| Formula | Symmetry | System | experimental value | Theory | Result |
|---|---|---|---|---|---|
| layered perovskite MoSr2O4 | No. 139 | - | a = 3.92, c = 12.84 Å (K2MgF4 type) | PBEsol | unit-cell edge length a 3.879 Å; c-axis length 12.84 Å; density 5.760 g/cm^3; average distance from each atom to its closest neighbor 2.119 Å; shortest O nearest-neighbour distance 1.940 Å; d_max from O to its first coordination shell 2.099 Å |
| SnSi2 | No. 119 | -2.25% isotropic strain within the (001) plane | - | PBEsol | unit-cell edge length a 4.008 Å; c-axis length 17.77 Å; density 4.068 g/cm^3; average distance from each atom to its closest neighbor 2.464 Å; shortest Sn nearest-neighbour distance 2.543 Å; d_max from Sn to its first coordination shell 2.554 Å |
| SnPbSSe | No. 38 | -3% uniaxial deformation along [100] | - | r²SCAN+rVV10 | unit-cell edge length a 4.123 Å; b-axis lattice constant 4.265 Å; c-axis length 11.83 Å; density 6.976 g/cm^3; average distance from each atom to its closest neighbor 2.702 Å; shortest Se nearest-neighbour distance 2.650 Å |
| wurtzite InP | P63mc | - | InP (P63mc): a = 4.142, c = 6.801 Å (nanostructure, X-ray diffraction); InP (cubic -43m, F-43m): density = 4787 kg/m³ | r²SCAN | unit-cell edge length a 4.168 Å; c-axis length 6.842 Å; density 4.705 g/cm^3; average distance from each atom to its closest neighbor 2.555 Å |
| Bi4SSeTe4 | No. 12 | - | - | PBE+D3(BJ) | unit-cell edge length a 19.90 Å; b-axis lattice constant 4.272 Å; c-axis length 7.398 Å; density 7.758 g/cm^3; average distance from each atom to its closest neighbor 3.031 Å; conventional-cell β 97.13 degrees |
| Al3In2CuO8 | No. 8 | -1% isotropic strain within the (001) plane | - | LDA | unit-cell edge length a 16.59 Å; b-axis lattice constant 3.186 Å; c-axis length 5.671 Å; density 5.590 g/cm^3; average distance from each atom to its closest neighbor 1.867 Å; shortest O nearest-neighbour distance 1.764 Å |
| GaInCu2Se4 | No. 82 | - | - | PBE | unit-cell edge length a 5.775 Å; c-axis length 11.56 Å; density 5.403 g/cm^3; average distance from each atom to its closest neighbor 2.471 Å; shortest Se nearest-neighbour distance 2.438 Å; d_max from Se to its first coordination shell 2.641 Å |
| chalcopyrite MgSiN2 | I-42d | +1% uniaxial strain along [001] | unstrained MgSiN2 (Pna21): density = 3140 kg/m³, or 3.14 g/cm³ (ceramic, 300 K) | PBEsol | unit-cell edge length a 4.591 Å; c-axis length 8.071 Å; density 3.139 g/cm^3; average distance from each atom to its closest neighbor 1.840 Å; shortest Mg nearest-neighbour distance 2.096 Å; d_max from Mg to its first coordination shell 2.096 Å |